Computed values

Crystal	Symmetry	System	Method	Remark	Result	experimental value
F₆GaPbTl	No. 143	-	hybrid DFT (HSE06)	-	calculated smallest direct gap 5.723 eV	-
hexagonal BMg₃N₃	-	-	hybrid DFT (HSE06)	-	calculated smallest direct gap 2.595 eV	-
ordered In₀.₃₇₅Ga₀.₃₇₅Al₀.₂₅As	No. 160	-	hybrid DFT (HSE06)	-	calculated smallest direct gap 0.821 eV	-
ordered Sr₀.₅Ca₀.₅GeSe₂	No. 10	(001) in-plane biaxial strain of +2.4%, no out-of-plane cell relaxation	hybrid DFT (HSE06)	-	calculated smallest direct gap 1.942 eV	-
RaTe	No. 225	-	DFT (r2SCAN)	-	calculated smallest direct gap 2.475 eV	-
In2Ga2STe3	P3m1	-	DFT (LDA)	doubtful: the gap is so narrow that the bands may be crossed or inverted	calculated smallest direct gap 0.119 eV	-
MgO₃Si	No. 72	[001]–[010] shear strain: +3.38%	evGW0@r2SCAN	-	calculated smallest direct gap 7.965 eV	unstrained MgO3Si (enstatite, Pbca): band gap 8.8 eV (300 K, normal-incidence specular reflectance)
TiClI3	P63mc	at 3 GPa	optB88-vdW	-	calculated smallest direct gap 1.316 eV	-
Al₂O₈PSb	No. 65	-	r2SCAN+rVV10	-	calculated smallest direct gap 2.767 eV	-
GaAlSb2	Pmn21	-	hybrid DFT (HSE06)	-	calculated smallest direct gap 1.076 eV	-
H₃Na₂Rb	No. 71	uniaxial strain ε = +1.5% along [001]	DFT (LDA)	-	calculated smallest direct gap 2.833 eV	-
ordered Ga₀.₇₅Al₀.₂₅Sb₀.₂₅P₀.₇₅	No. 6	keeping the Ga₃AlSbAs₃ lattice	HISS	-	calculated smallest direct gap 1.159 eV	-
LiTe₂V	No. 194	+1% equibiaxial strain in (0001)	B1WC	-	calculated smallest direct gap 1.096 eV; energy relative to the unstrained cell 1.406 meV/atom; mean in-plane stress, positive in tension 1.268 GPa	-
Hf2PtSe3STe2	Cm	+3% biaxial strain in the (001) plane, other dimensions held	M05	-	calculated smallest direct gap 2.055 eV	-
InAlN2	Pmn21	-	DFT (r2SCAN)	-	calculated smallest direct gap 1.478 eV	Al0.5In0.5N (alloy, wurtzite, P63mc): optical gap 2.56 eV (film, sputtered on sapphire, degenerate n-type 10^20-10^21 cm-3, Burstein-Moss shifted)
β-F₂Kr	No. 136	at a pressure of 1 GPa	hybrid DFT (HSE06)	-	calculated smallest direct gap 4.965 eV	-
Bi₂CaMg₂	No. 164	-	WC	-	calculated smallest direct gap 0.578 eV	-
rock salt InN	-	uniaxial strain ε = +0.5% along [111]	hybrid DFT (HSE06)	-	calculated smallest direct gap 1.886 eV; energy relative to the unstrained cell 0.327 meV/atom; uniaxial stress, positive in tension 1.682 GPa	unstrained InN (wurtzite, P63mc): band gap 0.69 eV (0 K)
SiN2	Pa-3	+2.4% biaxial strain in the (001) plane	hybrid DFT (HSE06)	-	calculated smallest direct gap 7.045 eV	-
Lu₂O₃	No. 164	at a pressure of 8 GPa	hybrid DFT (HSE06)	-	calculated smallest direct gap 5.850 eV	Lu2O3 (Ia-3) at ambient pressure: band gap 5.5 eV (optical edge)
MgB2C2	Pnnm	at 20 GPa	MN12-L	-	calculated smallest direct gap 2.394 eV	-
AlO	Immm	on the lattice of GaO	DFT (LDA)	-	calculated smallest direct gap 2.507 eV	-
zinc-blende ZnSe	F-43m	+1.5% uniaxial strain along [001]	evGW0@PBEsol	-	calculated smallest direct gap 2.475 eV	unstrained ZnSe (zincblende, F-43m): band gap 2.7 eV (298 K)
O₃PbSn	No. 148	at a pressure of 3 GPa	HSEsol	-	calculated smallest direct gap 4.106 eV	O3PbSn (Fd-3m) at ambient pressure: band gap 2.8 eV (powder, UV-vis diffuse reflectance)